Simulation summary

Task: estimate the hybrid DFT (HSE06) result for Pb2Bi4Sb2Te11 (R3m, #160).
Answer: calculated bandgap 0.83 eV

Q: What does DFT-PBE give for RbCr2O4 (C2/m, #12)?
A: The calculated bandgap is 0.00 eV.

Task: estimate the hybrid DFT (HSE06) result for La2GeI2 (P-3m1, #164).
Answer: calculated bandgap 0.61 eV

Q: What does DFT (r2SCAN) give for NaCrVF6 (R3, #146)?
A: The calculated bandgap is 0.93 eV.

Task: estimate the hybrid DFT (HSE06) result for Y4Zr3O12 (P-1, #2).
Answer: calculated bandgap 5.87 eV

Task: estimate the hybrid DFT (HSE06) result for Zn(IO3)2 (zinc iodate) (P21, #4).
Answer: calculated bandgap 4.67 eV
Measurements on it find an optical gap of 3.9 eV (at room temperature, by optical absorption).

Task: estimate the hybrid DFT (HSE06) result for CsSbAsF7 (P21, #4).
Answer: calculated bandgap 5.83 eV

Q: What does hybrid DFT (HSE06) give for BaZr(BO3)2 (barium zirconium borate) (R-3, #148)?
A: The calculated bandgap is 6.06 eV.

Task: estimate the r²SCAN+rVV10 result for Y2SiIBr (P3m1).
Answer: calculated bandgap 0.19 eV

Q: What does hybrid DFT (HSE06) give for ZrI3 (zirconium(III) iodide) (Cmcm, #63)?
A: The calculated bandgap is 1.06 eV.

Task: estimate the hybrid DFT (HSE06) result for vacancy-ordered double perovskite rubidium hexaiodoplatinate(IV).
Answer: calculated bandgap 0.97 eV
In experiments on it, the band gap is 1.33 eV (powder).

Q: What does r²SCAN+rVV10 give for K2PtO2 (Immm)?
A: The calculated bandgap is 2.18 eV.

Task: estimate the hybrid DFT (HSE06) result for wurtzite-stannite Cu2HgGeS4.
Answer: calculated bandgap 1.19 eV
Experimentally, it has a band gap of 1.6 eV (high-temperature orthorhombic).

Task: estimate the hybrid DFT (HSE06) result for Ba2GaSbO6 (Fm-3m, #225).
Answer: calculated bandgap 2.14 eV

Q: What does HSEsol give for cubic antiperovskite Mg3AsN?
A: The calculated bandgap is 2.29 eV.

Q: What does r²SCAN+U give for Sr3Co2O6 (C2/c, #15)?
A: The calculated bandgap is 1.24 eV.

Q: What does DFT (r2SCAN) give for Ta2Si (ditantalum silicide) (I4/mcm, #140)?
A: The calculated bandgap is 0.00 eV.
Experiment gives it a band gap of 0 eV (metallic, no gap).

Task: estimate the DFT (r2SCAN) result for La2O2Se (lanthanum oxyselenide) (P-3m1, #164).
Answer: calculated bandgap 2.76 eV

Task: estimate the hybrid DFT (HSE06) result for Li2Ba2BeSi5O14 (P21, #4).
Answer: calculated bandgap 6.37 eV

Task: estimate the DFT-PBE result for Mg2Zr5O12 (P1, #1).
Answer: calculated bandgap 3.99 eV

Q: What does DD-r²SCANH with spin-orbit coupling give for NaBeSb (P-6m2)?
A: The calculated bandgap is 0.81 eV.

Task: estimate the hybrid DFT (HSE06) result for KAgZnTe2 (Cmme, #67).
Answer: calculated bandgap 2.12 eV

Task: estimate the DFT (r2SCAN) result for CaIrSb (Pnma).
Answer: calculated bandgap 0.00 eV

Task: estimate the DFT (r2SCAN) result for LiCaBi (F-43m, #216).
Answer: calculated bandgap 1.78 eV

Q: What does r²SCAN+D4 give for P4S3Br2 (R3m)?
A: The calculated bandgap is 2.44 eV.

Task: estimate the an optimally tuned hybrid with spin-orbit coupling result for RbSc(SO4)2 (P-3, #147).
Answer: calculated bandgap 9.36 eV

Task: estimate the hybrid DFT (HSE06) result for Cs2Cd3Te4 (P42/mcm).
Answer: calculated bandgap 2.08 eV
As measured, Cs2Cd3Te4 (Ibam) has a band gap of 2.45 eV (direct).

Q: What does hybrid DFT (HSE06) give for cubic hafnium dioxide (Fm-3m, #225)?
A: The calculated bandgap is 5.41 eV.
Measurements on HfO2 (amorphous) find a band gap of 5.7 eV (electron energy loss spectroscopy).

Task: estimate the DFT-PBE result for BaMnAgSb2 (I-4m2, #119).
Answer: calculated bandgap 0.00 eV

Q: What does r²SCAN+rVV10 give for SrSe2O5 (strontium diselenite) (P-1, #2)?
A: The calculated bandgap is 3.72 eV.

Q: What does r²SCANh give for MoO(P2O7) (P1)?
A: The calculated bandgap is 2.99 eV.

Task: estimate the r²SCAN+rVV10 result for Sn2TaO2F5 (P-1) (no spin).
Answer: calculated bandgap 3.05 eV